{"compound": "Ti4CO2N", "space_group": "P4/mmm", "system": "1 + 1 superlattice", "method": "DFT-PBEsol", "volume [Å³ per atom]": 9.5}
{"compound": "Au1 Ni3", "space_group": "C2/m", "method": "EAM (force field)", "volume [Å³ per atom]": 12.5}
{"compound": "Cd1 Pd2 W1", "space_group": "R-3m", "method": "PET-OMAD-S (machine-learned potential)", "volume [Å³ per atom]": 15.8}
{"compound": "Bi2 Cs2 Pd1", "space_group": "Cmcm", "method": "hybrid DFT (HSE06)", "volume [Å³ per atom]": 42.4}
{"compound": "1T-GeS₂", "space_group": "P-3m1", "method": "PET-OMAD-S+D3(BJ) (machine-learned potential)", "remark": "doubtful: it relaxed to a cell whose proportions differ from the given one's by over 8%", "volume [Å³ per atom]": 18.1, "observed": "GeS2 (I-42d): volume 22.88 Å³/atom (diffraction)"}
{"compound": "As1 P1 S2 U2", "space_group": "P4/nmm", "system": "(1,1) superlattice", "method": "DFT (r2SCAN)", "volume [Å³ per atom]": 20.6}
{"compound": "AgAuCu4", "space_group": "Amm2", "system": "1 + 1 superlattice", "method": "MACE-MPA-0 (machine-learned potential)", "volume [Å³ per atom]": 14.1}
{"compound": "Mg1 O3 Sn1", "space_group": "Cmcm", "method": "DFT (r2SCAN)", "volume [Å³ per atom]": 10.8}
{"compound": "Fe2 Mn1 Pt1", "space_group": "P-6m2", "method": "DFT-PBEsol", "volume [Å³ per atom]": 12.9}
{"compound": "ordered NbSn₀.₅Si₀.₅As", "space_group": "P2₁/m", "system": "(2,2) superlattice", "method": "DFT (r2SCAN)", "volume [Å³ per atom]": 18.0}
{"compound": "Bi1 N1 Pb3", "space_group": "P6₃/mmc", "method": "DFT (LDA)", "volume [Å³ per atom]": 25.1}
{"compound": "Cu4 Rh1 Ti1", "space_group": "F-43m", "method": "DFT-PBEsol", "volume [Å³ per atom]": 12.3}